[DFT (PBEsol)] In2Ag7 [P-3m1]: volume = 17.7 Å³/atom
[PBE0] zinc blende CuCl: theoretical band gap = 2.38 eV; vs observed: band gap 3.4 eV (direct)
[HSE06 hybrid DFT] Sn4CdZnSr4O2S12 [P-4]: density = 3.823 g/cm³, mean distance to the nearest neighbour = 2.354 Å, lattice constant a = 9.810 Å, lattice constant c = 6.407 Å, mean distance from the Sn site to its first shell of neighbours = 2.023 Å
[DFT (PBEsol)] rock salt AlN, -0.75% uniaxial strain along [001]: volume = 8.2 Å³/atom; vs observed: unstrained AlN (P63mc): volume 10.43 Å³/atom (diffraction)